Calculated properties

Q: What does r2SCAN give for paramelaconite (Cu4O3)?
A: The average volume per atom is 12 Å^3/atom.
As measured, it has a volume of 12.09 Å³/atom (diffraction).

Task: estimate the r2SCANh result for monoclinic ordered MgGeAs1.5P0.5 [C2].
Answer: average volume per atom 24 Å^3/atom

Q: What does r2SCAN give for orthorhombic Nb36PtSi23 [Pmm2]?
A: The average volume per atom is 16 Å^3/atom.

Task: estimate the r2SCAN+rVV10 result for orthorhombic Y2MgTe [Cmcm].
Answer: average volume per atom 29 Å^3/atom

Task: estimate the r2SCANh result for Mg2SnSe4 [Pnma].
Answer: average volume per atom 25 Å^3/atom

Q: What does r2SCAN give for K4Sn3Se8 [Ccce]?
A: The average volume per atom is 32 Å^3/atom.

Q: What does r2SCAN give for orthorhombic GeIrTe [Pbca]?
A: The average volume per atom is 20 Å^3/atom.

Q: What does r2SCAN give for cubic Nb3Be3B [Fd-3m]?
A: The average volume per atom is 13 Å^3/atom.